HfPtSSe3 (Cm, #8), nanosheet, 2 layers by PBE+D3(BJ) -> mean nearest-neighbor separation 2.516 Å, geometric thickness (center to center of the outermost atoms) 9.196 Å, average interlayer distance d 5.898 Å
NaLiClBr (R3m, #160), neutral V_Li, 28-atom cell by DFT (PBE) -> net spin magnetic moment per cell 0.996 Bohr magnetons, highest spin magnetic moment among all atomic sites 0.120 Bohr magnetons
HfTa2C3 (C2/m, #12), O_C (site 1 of 2), 1 in 15 by DFT (PBE) -> DOS near E_F (about ±0.4 eV) 0.280 states/eV per atom
erlichmanite (OsS2) by DFT (LDA) -> theoretical HOMO-LUMO energy gap ΔE_HL 0.000 eV
TaWMo2S8 (P-6m2), neutral S vacancy (site 2 of 4), 36-atom cell by DFT (r2SCAN) -> DOS near E_F (about ±0.4 eV) 0.203 states/eV per atom
SrCaSbI(110) surface (P4/mmm, #123), 16.5 Å film by HSE06+D4 -> theoretical E_g 0.76 eV
ZB InP(110) surface, 4.2 Å film by MACE-MPA-0+D3(BJ) (machine-learned potential) -> surface energy γ 0.68 J m-2 [observed: surface energy 0.86 J/m² ((110) face, fracture surface energy)]
LaRhGe3 (I4mm), (100) surface, 4.5 Å film by MACE-MPA-0 (machine-learned potential) -> surface energy γ 0.89 J m-2
HfZrGeTiO8 (I-4, #82) by hybrid DFT (HSE06) -> theoretical widest gap in the density of states around E_F 4.930 eV, theoretical HOMO-LUMO energy gap ΔE_HL 4.930 eV
Ge3Si (P-1) by HSE06@PBE -> theoretical widest gap in the density of states around E_F 0.990 eV, theoretical HOMO-LUMO energy gap ΔE_HL 0.990 eV
AgHF2 (R-3m), (10-10) surface, 7.8 Å film by DFT (r2SCAN) -> E_vac − E_CBM 5.88 eV
MgSiN2 (P3m1, #156) by DFT (PBEsol) -> theoretical direct band gap 1.569 eV [observed: MgSiN2 (Pna21): smallest direct gap 6.35 eV (film, optical transmittance)]